Nd2O2Te (I4/mmm): theory against experiment

Lattice constant c: calculated: DFT-PBEsol 12.62 Å | lab: 12.793 Å (powder X-ray diffraction); 12.771 Å (X-ray diffraction)
Lattice constant a: calculated: DFT-PBEsol 3.96 Å | lab: 4.029 Å (powder X-ray diffraction); 4.031 Å (diffraction)
Volume: calculated: DFT-PBE 21.6 Å³/atom; SevenNet-l3i5 (machine-learned potential) 21.56 Å³/atom; r²SCAN+rVV10 21.05 Å³/atom; DFT (r2SCAN) 21.35 Å³/atom; hybrid DFT (HSE06) 21.23 Å³/atom; DFT-PBEsol 19.78 Å³/atom | lab: 20.75 Å³/atom (diffraction)